{"formula": "Co1 H3 Y1", "sg": "Pm3̄m, No. 221", "xc": "r²SCAN", "atomic volume [A^3/atom]": 8.5}
{"formula": "La13 O36 Sc11", "sg": "P1̄, No. 2", "xc": "r²SCAN", "atomic volume [A^3/atom]": 13.7}
{"formula": "Ag2 I6 Ir1", "sg": "R3̄, No. 148", "xc": "r²SCAN+rVV10", "fraction of incident solar radiation absorbed by a flat surface [%]": 77, "−ε′/ε″ (1550 nm)": 0.17, "reflectivity at 1550 nm [%]": 34, "absolute reflectance anisotropy between polarizations at 1550 nm [points]": 19}
{"formula": "Ag3 O1", "sg": "P3̄m1, No. 164", "xc": "r²SCAN", "formation energy [eV atom⁻¹]": 0.00}
{"formula": "S2 Se1", "sg": "R3̄m, No. 166", "xc": "HSE06", "calculated minimum direct band gap [eV]": 1.33}
{"formula": "Al1 Ge1 H1 Sr1", "sg": "P3m1, No. 156", "xc": "HSE06", "calculated minimum direct band gap [eV]": 1.79}
{"formula": "PbBI5", "sg": "I-4", "xc": "r²SCAN+rVV10", "net spin moment [μB/atom]": 0.00}
{"formula": "C4 Cu1 Sc3", "sg": "Immm, No. 71", "case": "wavelength: 633, thickness: 10", "xc": "PBE", "C*ab": 8, "fraction of incident solar radiation absorbed by a flat surface [%]": 53, "T_vis (10 nm film) [%]": 43, "spectral bandwidth of optical hyperbolicity [eV]": 0.00}
{"formula": "Br2 O6 Zn1", "sg": "P3, No. 143", "xc": "r²SCAN+rVV10", "crystallographic density Dx [g/cm3]": 4.34, "energy relative to competing phases [meV/atom]": 183, "cohesive energy of the solid [eV atom⁻¹]": 2.64}
{"formula": "Au1 F6 K1", "sg": "R3̄, No. 148", "xc": "r²SCAN+rVV10", "net spin moment [μB/atom]": 0.00}
{"formula": "O2 Te1", "sg": "Pbcn, No. 60", "measured": "O2 Te1 (P41212): volume 14.70 Å³/atom (diffraction)", "xc": "r²SCAN", "atomic volume [A^3/atom]": 16.0}
{"formula": "Ba2 Bi2 O2 S3", "sg": "C2/m, No. 12", "xc": "r²SCAN", "static dielectric constant κ": 86.9}
{"formula": "Li1 Pd1", "sg": "P6̄m2, No. 187", "xc": "phonons alone in r²SCAN, at 300 K", "electron MFP at room temperature [nm]": 41.8}
{"formula": "LaBi2O4I", "sg": "P4/mmm", "xc": "r²SCAN+rVV10", "energy relative to competing phases [meV/atom]": -74}
{"formula": "SrCdC4", "sg": "Fmmm", "xc": "r²SCAN", "atomic volume [A^3/atom]": 16.3}
{"formula": "otavite (CdCO₃)", "sg": "R3̄c, No. 167", "xc": "HSE06", "calculated energy band gap [eV]": 4.75}